Simulation summary

## HfZr4Se10 (space group R-3m), neutral Se vacancy (site 2 of 5), 45-atom cell
GFN1-xTB (tight binding) results
density of states within about 0.4 eV of the Fermi level: 1.039 states/eV per atom

## W4S5Se3 (space group Cm), sheet, 2 layers
PBE+D3(BJ) results
remark: doubtful
ionization potential: 4.54 eV

## diamond-cubic Ge (space group Fd-3m), neutral vacancy, 32 atoms/cell
GGA-PBE results
mean outward shift of the defect site's first shell of neighbours: -0.210 Å
largest shift of a host atom: 0.210 Å

## defect chalcopyrite CdGa2Se4 (space group I-4)
GGA-PBE results
lattice constant a: 5.869 Å
lattice constant c: 10.98 Å
density: 4.986 g/cm³
mean distance to the nearest neighbour: 2.489 Å
mean distance from Ga to its 4 nearest neighbours: 2.456 Å
observed: a = 5.74 Å, density = 5.32 g/cm³ (defect chalcopyrite)

## TiSn2S4Se2 (space group P3m1), neutral Se vacancy (next to 3 Ti), 36-atom cell
r2SCAN+D3(BJ) results
remark: doubtful
net spin moment of the cell: 1.998 μB

## Ni2Cu3 (space group R-3m), (10-11) surface, 6.5 Å film
GGA-PBE results
work function: 4.61 eV

## 3R-MoS2 (space group R3m), 2D sheet, 2 monolayers
LDA results
theoretical band gap: 1.14 eV

## BiSbTe3, 2D sheet, biaxial strain ε_∥ = +0.8%
HSE06 results
remark: doubtful
ionization potential: 5.48 eV

## NbHfSe4 (space group P2/m)
LDA results
density of states within about 0.2 eV of the Fermi level: 0.418 states/eV per atom

## Al3NbTi2 (space group P-3m1)
GGA-PBEsol results
density of states within about 0.2 eV of the Fermi level: 0.647 states/eV per atom
shear modulus (Hill average): 54.78 GPa
Young's modulus (Hill average): 143.1 GPa
elastic constant C11: 211.2 GPa
elastic constant C12: 121.0 GPa
elastic constant C13: 38.55 GPa

## ordered SnSe0.625S0.375 (space group Cm)
MACE-MPA-0 (machine-learned potential) results
remark: doubtful: it includes the strain energy of another functional's geometry
formation energy: -0.44 eV per atom

## ScGaO3 (space group Pnma), (001) surface, 7.5 Å film
GGA-PBEsol results
ionization potential: 6.59 eV

## zinc blende InP (1 1 0) surface (space group F-43m), 4.2 Å thick film
PET-OMat-S (machine-learned potential) results
surface energy: 0.47 J/m²
observed: surface energy = 0.86 J/m² (single crystal, (110) face, indentation bend fracture)

## ordered InP0.5As0.25Sb0.25 (space group Cm)
PET-OMAD-S (machine-learned potential) results
formation energy: -0.15 eV per atom

## Al2Ti (space group I41/amd)
GGA-PBE results
formation energy: -0.43 eV per atom

## CuS (0 0 1) surface (space group Cmcm), 21.1 Å thick film
GGA-PBE results
density of states within about 0.2 eV of the Fermi level: 0.224 states/eV per atom

## zinc blende ZnS (1 1 0) surface, 13.3 Å thick film
LDA results
theoretical band gap: 2.21 eV
observed: ZnS (sphalerite, F-43m): band gap = 3.8 eV (p-type)

## CsI (0 0 1) surface (space group Fm-3m), 15.3 Å thick film
PET-OMat-S (machine-learned potential) results
surface energy: 0.06 J/m²

## SrBa2Si6N2O12 (space group P3)
r²SCAN results
volume: 13.4 Å³ per atom

## InAlSSe, sheet
LDA results
remark: doubtful
electron affinity: 3.75 eV

## sphalerite-type CdTe (1 1 0) surface, 9.4 Å thick film
MACE-MPA-0+D3(BJ) (machine-learned potential) results
surface energy: 0.32 J/m²

## Ge2Si (space group Imma)
GGA-PBEsol results
theoretical smallest direct gap: 0.340 eV

## MnTe (space group P63/mmc)
PET-OMat-S (machine-learned potential) results
remark: not the ground state
volume: 23.3 Å³ per atom
observed: volume = 25.20 Å³/atom (diffraction)

## Ir5Ru (space group C2/m)
r²SCAN results
density of states within about 0.2 eV of the Fermi level: 0.784 states/eV per atom